{"formula": "Hf2TiGeO8", "sg": "C222", "xc": "r²SCAN", "remark": "without LO-TO splitting", "maximum zone-center phonon frequency (no LO-TO splitting) [cm-1]": 857}
{"formula": "hafnium triselenide", "sg": "P21/m", "case": "+1.5% uniaxial strain along [010]", "xc": "rVV10", "remark": "without LO-TO splitting", "maximum zone-center phonon frequency (no LO-TO splitting) [cm-1]": 261, "expt.": "unstrained HfSe3 (P21/m): highest zone-centre phonon = 295 cm⁻¹ (298 K, Ag mode, Raman)"}
{"formula": "Li2InRhO4", "sg": "P2/m", "xc": "PBEsol", "remark": "without LO-TO splitting", "maximum zone-center phonon frequency (no LO-TO splitting) [cm-1]": 503}
{"formula": "MoTa2W3", "sg": "P4/mmm", "xc": "PET-MAD-S 1.6 (machine-learned potential)", "remark": "without LO-TO splitting", "maximum zone-center phonon frequency (no LO-TO splitting) [cm-1]": 220}
{"formula": "Cs2AlH5", "sg": "P4/mmm", "xc": "HSE06", "remark": "without LO-TO splitting", "maximum zone-center phonon frequency (no LO-TO splitting) [cm-1]": 1511}
{"formula": "Ni2Cu2Al", "sg": "I4/mmm", "case": "+2% biaxial strain in the (001) plane", "xc": "EAM (force field)", "remark": "without LO-TO splitting", "maximum zone-center phonon frequency (no LO-TO splitting) [cm-1]": 275}
{"formula": "beta-cristobalite silicon(IV) oxide", "sg": "I-42d", "case": "+4.5% biaxial strain in the (110) plane", "xc": "non-SCC DFTB (tight binding)", "remark": "without LO-TO splitting", "maximum zone-center phonon frequency (no LO-TO splitting) [cm-1]": 1186, "expt.": "unstrained SiO2 (rutile (stishovite), P42/mnm): highest zone-centre phonon = 967 cm⁻¹ (Raman scattering)"}
{"formula": "K2AcScSe4", "sg": "P2/m", "xc": "PBEsol", "remark": "without LO-TO splitting", "maximum zone-center phonon frequency (no LO-TO splitting) [cm-1]": 218}
{"formula": "WRhPt", "sg": "Imm2", "xc": "PBEsol", "remark": "without LO-TO splitting", "maximum zone-center phonon frequency (no LO-TO splitting) [cm-1]": 216}
{"formula": "beryllium monoxide", "sg": "P63/m", "xc": "PBEsol", "remark": "without LO-TO splitting", "maximum zone-center phonon frequency (no LO-TO splitting) [cm-1]": 1046, "expt.": "BeO (bromellite, P63mc): highest zone-centre phonon = 1097 cm⁻¹ (Raman)"}
{"formula": "Y2PtCuAl4", "sg": "Amm2", "xc": "PBEsol", "remark": "without LO-TO splitting", "maximum zone-center phonon frequency (no LO-TO splitting) [cm-1]": 372}
{"formula": "Cd3Pt4Al", "sg": "I4/mmm", "xc": "HSE06", "remark": "without LO-TO splitting", "maximum zone-center phonon frequency (no LO-TO splitting) [cm-1]": 247}